Calculations on Heusler Co2TiAl with r2SCAN yield a volume of 12 Å³/atom. With r2SCAN, we obtain for FeCo2 [P4/mmm, no. 123] a volume of 11 Å³/atom. Calculations on Sm3Cu3Sb4 [I-43d] with HSE06 yield a volume of 23 Å³/atom. With r2SCAN+D4, we obtain for Hg2TeI3 [P21/c, no. 14] a volume of 38 Å³/atom. Calculations on ScZnIn [P63mc, no. 186] with r2SCAN yield a volume of 20 Å³/atom. With r2SCAN, we obtain for NaAlTi3O8 [Cm] a volume of 11 Å³/atom. Calculations on Zn3Ni3(AsO4)4 [P21/c, no. 14] with r2SCAN+U yield a volume of 12 Å³/atom. Calculations on Bi2(SeO3)3 [Pnma, no. 62] with r2SCAN yield a volume of 16 Å³/atom. Experimentally, Bi2(SeO3)3 (P21/c) has a volume of 15.25 Å³/atom (293 K, diffraction). With r2SCAN+rVV10, we obtain for Ca4BiBr5 [Cmmm] a volume of 33 Å³/atom. Calculations on Sc2ZrOs2Cd [P4/mmm, no. 123] with r2SCAN yield a volume of 19 Å³/atom. Calculations on BaRh5P2 [Immm, no. 71] with r2SCAN yield a volume of 16 Å³/atom. Calculations on SrRh2B2 [Fddd, no. 70] with PBEsol yield a volume of 15 Å³/atom. In the lab, it shows a volume of 15.02 Å³/atom (diffraction). With r2SCAN, we obtain for ScTi3N4 [Cmmm, no. 65] a volume of 10 Å³/atom. Calculations on M'-HoTaO4 with r2SCAN+rVV10 yield a volume of 12 Å³/atom. With r2SCAN+U, we obtain for Mg7Ni16SnO32 [I-42m, no. 121] a volume of 10 Å³/atom. Calculations on TiPtAl [P63/mmc, no. 194] with PBEsol yield a volume of 15 Å³/atom. With r2SCAN, we obtain for HfTiZnN [Cmcm] a volume of 14 Å³/atom. With r2SCAN, we obtain for BaPd3Cu2 [P6/mmm, no. 191] a volume of 18 Å³/atom. With r2SCAN, we obtain for Ta4Mo3Fe [Pmmm, no. 47] a volume of 16 Å³/atom. With r2SCAN+rVV10, we obtain for BaSiTeO6 [P312] a volume of 14 Å³/atom. Calculations on Tc2FeCo [F-43m] with r2SCAN yield a volume of 13 Å³/atom. With HSE06, we obtain for Ba2Cu2HfS5 [C2/m, no. 12] a volume of 22 Å³/atom. With HSE06, we obtain for GaGeO3 [P21/c, no. 14] a volume of 12 Å³/atom. With r2SCAN, we obtain for ScHfSn [P4/nmm] a volume of 23 Å³/atom.